tetragonal NaMgAs [P4/nmm, #129] | DFT (PBEsol) | volume 22.7 A^3/atom [measured: volume = 23.18 Å³/atom (diffraction)]
tetragonal Ni<sub>2</sub>B [I4/mcm, #140] | AM05 | volume 8.4 A^3/atom [measured: volume = 8.82 Å³/atom (diffraction)]
tetragonal RuSiO<sub>4</sub> [I4<sub>1</sub>md, #109] | DFT (PBEsol) | DOS within ~0.4 eV of E<sub>F</sub> 0.343 states/eV per atom | Hill shear modulus 151.1 GPa | Hill-averaged Young's modulus 385.9 GPa | highest phonon frequency at q = 0 for the cell used in the calculation 849.0 cm-1 | mixing energy relative to SiO<sub>2</sub> and RuO<sub>2</sub> in the P42/mnm structure 77.95 meV atom⁻¹ | VRH Poisson's ratio 0.277
HAlO2 [Pmn21], +3% biaxial strain in the (001) plane | r2SCAN+rVV10 | volume 7.3 A^3/atom [measured: unstrained HAlO2 (Pmn21): volume = 7.05 Å³/atom (diffraction)]
cubic Hf<sub>3</sub>ZrNi<sub>4</sub>Sn<sub>4</sub> [P-43m, #215] | DFT-LDA | formation energy from the elements -0.73 eV atom⁻¹
Ca2MgC3N6 [C2/m] | DFT (PBEsol) | hole effective mass (harmonic mean over directions) 0.958 m_e | Hill shear modulus 22.77 GPa | Hill-averaged Young's modulus 62.57 GPa | highest phonon frequency at q = 0 for the cell used in the calculation 2097 cm-1 | mixing energy relative to CaCN<sub>2</sub> and MgCN<sub>2</sub> in the R-3m structure 11.76 meV atom⁻¹ | VRH Poisson's ratio 0.374
trigonal ScGaN<sub>2</sub> [P3m1, #156], biaxially strained by -2% in the (0001) plane | MACE-MPA-0 (machine-learned potential) | volume 12.8 A^3/atom
rhombohedral ZrMoGe<sub>2</sub> [R-3m, #166] | r2SCAN meta-GGA | volume 18.4 A^3/atom
trigonal NbTiCN [P3m1, #156], with the lattice vectors of NbMoCN | revPBE | DOS within ~0.2 eV of E<sub>F</sub> 0.614 states/eV per atom | ⟨v<sub>F</sub>⟩ 3.004 10⁵ m/s
tetragonal NbTaW<sub>2</sub> [P4/mmm, #123] | PET-OMAD-S (machine-learned potential) | formation energy from the elements -0.05 eV atom⁻¹
rock-salt BaTe [Fm-3m] | GW (G0W0 from PBE) | calculated band gap E<sub>g</sub> 2.52 eV
trigonal SrMg<sub>2</sub>Sb<sub>2</sub> [P-3m1, #164], with the lattice vectors of CaMg<sub>2</sub>Sb<sub>2</sub> | HSE06@PBE | calculated E<sub>g</sub>^dir 2.029 eV
GeSiC2 [R3m], -2.4% biaxial strain in the (11-20) plane | DFT (PBEsol) | volume 11.1 A^3/atom
antifluorite Mg2Ge [Fm-3m], at 3 GPa | DFT (PBEsol) | cell length a 6.255 Å | ρ 3.291 g/cm³ | average nearest-neighbour interatomic distance 2.708 Å | shortest Mg nearest-neighbour distance 2.708 Å | first-shell Mg bond distance (max.) 2.708 Å | volumetric strain -4.984 % [measured: Mg2Ge (antifluorite, Fm-3m) at ambient pressure: density = 3.08 g/cm³; Mg2Ge (fluorite type (C1), Fm-3m) at ambient pressure: a = 6.392 Å]
tetragonal B<sub>2</sub>NAs [P-4m2, #115], biaxially strained by -1% in the (001) plane | HSE06 hybrid DFT | calculated E<sub>g</sub>^dir 0.760 eV
tetragonal GeSi<sub>3</sub> [P-4m2, #115], [110]–[001] shear strain: +3% | DFT (PBEsol) | average nearest-neighbour interatomic distance 2.361 Å | shortest Si nearest-neighbour distance 2.351 Å | first-shell Si bond distance (max.) 2.409 Å